| Crystal | Space group | Case | Functional | Remark | Result | lab value |
|---|---|---|---|---|---|---|
| Bi2Sb2SeTe5 | Cm | sheet, number of layers: 1 | PBE+D3(BJ) | doubtful | ionization energy 5.13 eV | - |
| TaNb2V3N6 | P-6 | - | PET-MAD-S 1.6 (machine-learned potential) | - | elastic constant C44 184.4 GPa; highest zone-centre vibration of the computed cell 737.1 cm⁻¹; energy of mixing from TaVN2 and NbVN2 in the P-6 structure 0.001 meV/atom; Poisson's ratio (Hill average) 0.244; longitudinal speed of sound in a polycrystal 8.349 km/s; transverse speed of sound in a polycrystal 4.861 km/s | - |
| ordered Sc0.5Ga0.5N | P3m1 | (11-20) surface, 8.5 Å thick layer | PBEsol | - | ionization energy 4.21 eV | - |
| ordered Cd0.5Zn0.5S | R3m | neutral Cd interstitial (Cd_i), calculated in a cell of 28 atoms | PBEsol | - | computed widest gap near the Fermi level 0.719 eV; computed gap between filled and empty levels 0.698 eV | - |
| MnP-type NiSi | - | (001) surface, 11.0 Å thick layer | PBE | doubtful: it includes the strain energy of another functional's geometry | surface energy 1.94 J/m2 | - |
| AlGaN2 | P4/mmm | - | PBEsol | - | computed band gap 1.04 eV | - |
| BiSeI | Pnma | neutral Se interstitial (Se_i), 24-atom supercell, elemental reference states | PET-MAD-S 1.6+D3(BJ) (machine-learned potential) | - | formation energy 1.35 eV | - |
| galena (PbS) | Fm-3m | P at the S position (P_S), 1 out of 16 | PBE | - | substitution energy 1.82 eV | - |
| SnGe4Si | P3m1 | N at the Ge position (N_Ge) (site 7 of 8), 1 out of 24 | SevenNet-0+D3(BJ) (machine-learned potential) | - | substitution energy 1.13 eV | - |
| zinc-blende GaP | - | (110) surface, 3.9 Å thick layer | PBE | - | electron affinity 3.70 eV | electron affinity = 3.45 eV (single crystal, (110) face, cleaved surface, approximate preliminary value, photoemission) |
| half-Heusler MnNiAs | - | - | PBE | - | density of states within about 0.2 eV of the Fermi level 0.278 states/eV per atom; mean Fermi velocity 6.420 10⁵ m/s; spin polarisation near the Fermi level 99.28 %; largest spin moment on one atom 3.510 μB | - |
| Bi2OS2 | P4/nmm | - | PBE+D3(BJ) | - | lattice constant a 3.948 Å; lattice constant c 13.84 Å; density 7.670 g/cm³; mean distance to the nearest neighbour 2.508 Å; mean spacing of the layers 13.84 Å | a = 3.961, c = 13.802 Å (tetragonal layered, CeOBiS2 type, 300 K, synchrotron powder XRD) |